DFT results

Mg7S3Te4 in R3m by SevenNet-0 (machine-learned potential) → wavenumber of the lowest-lying optical phonon at the Brillouin zone centre (negative if imaginary) 24.55 cm-1
Hf3Cr2C2N3 in R3m, on the lattice of Ti3Cr2C2N3 by PBEsol (remark: doubtful) → mean nearest-neighbor separation 2.062 Å, mean bond length between the Hf site and its 6 nearest neighbours 2.157 Å
Ti2Ag in I4/mmm by vdW-DF3-opt1 → E_f -0.08 eV atom⁻¹; vs observed: formation enthalpy -6.901 kJ/mol (powder, direct synthesis calorimetry)
SnZnSe2 in P3m1 by BEEF-vdW (remark: without LO-TO splitting) → highest-frequency Γ mode without LO–TO splitting 235 cm-1
ordered SnS0.4Se0.2Te0.4 in R-3m, under biaxial strain of +1.6% in the (0001) plane by r2SCAN → a-axis length 4.373 Å, lattice parameter c 51.51 Å, mass density 5.792 g/cm^3, mean nearest-neighbor separation 3.020 Å, shortest Sn nearest-neighbour distance 2.953 Å, d_max from Sn to its first coordination shell 3.168 Å
UPTe in P4/nmm by SevenNet-l3i5 (machine-learned potential) (remark: doubtful: it relaxed to a cell whose proportions differ from the given one's by over 8%) → E_f -0.70 eV atom⁻¹
V2Cu3Pd3 in Fmmm by MACE-MPA-0 (machine-learned potential) → E_f -0.02 eV atom⁻¹
Fe9Al2Ga in C2/m, Immm order by HSE06 (remark: doubtful: the cells may be in different spin or electronic states, so their differences needn't come from the stated change) → average DOS within approximately ±0.4 eV of the Fermi level 0.382 states/eV per atom, spin polarization near the Fermi level -40.96 %, largest local spin magnetic moment μ_spin 2.945 μ_B